1. IrCuAl4 in P4/mcc, #124: PET-MAD-S 1.6 (machine-learned potential) frequency of the lowest Γ-point optical mode (negative values denote imaginary frequencies) -46.20 cm-1
2. Pt3Au6ZnHg2 in Cmm2, #35: r²SCAN E_form -0.04 eV atom⁻¹
3. Hf3Si4C7 in R3m: r²SCAN ε_∞ (isotropic average) 10.53, isotropically averaged refractive index n(λ → ∞) 3.244
4. CsKPdC2 in P3m1, #156: rev-vdW-DF2 E_form 0.02 eV atom⁻¹
5. Mg5Zn2O7 in I4/mmm, #139, under 10 GPa: PET-MAD-S 1.6+D3(BJ) (machine-learned potential) cell volume per atom 8.8 Å^3/atom
6. IrGa2 in Fm-3m: rMGGAC theoretical band-gap energy 0.00 eV
7. Zr2Fe2Al in Immm, -3% uniaxial strain along [100]: HSE12 theoretical band-gap energy 0.00 eV
8. Li6S2Se in I4/mmm, #139: RPA@r²SCAN E_form -1.54 eV atom⁻¹
9. Sc2YAlN4 in P4mm, #99: r²SCAN cell volume per atom 11.8 Å^3/atom
10. wurtzite GaAs in P63mc, -1.5% biaxial strain in the (11-20) plane: HSE06 (remark: without LO-TO splitting) top zone-centre optical mode 275 cm-1 [experiment: GaAs (P63mc): highest zone-centre phonon 267 cm⁻¹ (nanostructure, Raman scattering at room temperature)]
11. Mo2Pb3Sb in Fmm2, #42: r²SCAN mean density of states in a window of roughly ±0.2 eV centred on E_F 0.553 states/eV per atom
12. B2AsN in P-4m2, #115, under 2 GPa: PBEsol cell volume per atom 9.3 Å^3/atom
13. ordered Ge0.5Si0.5O2 in Cmmm, #65: r²SCAN E_form -2.33 eV atom⁻¹
14. Sc2AlN3 in P-3m1, #164: PBEsol bulk elastic modulus 225 GPa
15. LiCaAs in P4/nmm, #129: PBEsol electron effective mass 0.20 m₀
16. CuGaSTe in I2_12_12_1, #24: r²SCAN cell volume per atom 22.7 Å^3/atom
17. MgAl2SiO6 in R-3, #148: RS-DDH theoretical band-gap energy 9.23 eV
18. MgPb2S2Se in Immm: HSE06 cell volume per atom 24.4 Å^3/atom
19. Hf2Zr2O in P-3m1, #164: TPSS mean density of states in a window of roughly ±0.2 eV centred on E_F 0.817 states/eV per atom
20. CsRbNaIrCl6 in F-43m: WC electron effective mass 0.65 m₀
21. Zr2Pt2GaSb in I-42d, #122: PBEsol (remark: without LO-TO splitting) top zone-centre optical mode 236 cm-1
22. NbWSSe3 in P3m1: rev-vdW-DF2 mean density of states in a window of roughly ±0.2 eV centred on E_F 0.467 states/eV per atom
23. ZnAl2SeTe3 in P1, #1, under uniaxial strain of -1.5% in the [001] direction: r²SCAN a-axis length 5.962 angstrom, lattice parameter b 5.956 angstrom, unit cell dimension c 7.036 angstrom, mass per unit volume 4.732 g/cc, average nearest-neighbour interatomic distance 2.517 angstrom, shortest Te nearest-neighbour distance 2.613 angstrom
24. Y2AlN3 in Immm, #71, biaxial ε_∥ = +2.4%, (010) plane: r²SCAN+D3(BJ)-ATM frequency of the lowest Γ-point optical mode (negative values denote imaginary frequencies) -278.2 cm-1, ε_∞ (isotropic average) 7.674, isotropically averaged refractive index n(λ → ∞) 2.770
25. ordered HgS0.75Te0.25 in Pmn2_1, #31: PBEsol+D3(BJ) theoretical band-gap energy 0.00 eV
26. SrCu2O2 in I41/amd, +1% uniaxial strain along [001]: PET-OMAD-S (machine-learned potential) cell volume per atom 14.2 Å^3/atom
27. ordered MgAs0.5P3.5 in P1, #1: PBEsol (remark: without LO-TO splitting) top zone-centre optical mode 470 cm-1
28. GaAlBP3 in P3m1, #156, under 16 GPa: PET-MAD-S 1.6 (machine-learned potential) cell volume per atom 15.3 Å^3/atom
29. LaAuOS in Cmme, #67: PBEsol aggregate shear-wave velocity V_S 2.004 km/s, Θ_D (elastic) 251.5 K
30. orthorhombic tridymite (SiO2) in C222_1, #20, under uniaxial strain of -1% in the [001] direction: non-SCC DFTB (tight binding) strain-induced change in total energy 0.165 meV atom⁻¹, axial stress under uniaxial loading (tensile positive) -0.383 GPa
31. TiTa2W3 in Cmm2, #35: PBEsol (remark: without LO-TO splitting) top zone-centre optical mode 221 cm-1
32. zinc-blende AlP in F-43m, +2.4% uniaxial strain along [111]: r²SCAN strain-induced change in total energy 5.857 meV atom⁻¹, axial stress under uniaxial loading (tensile positive) 3.809 GPa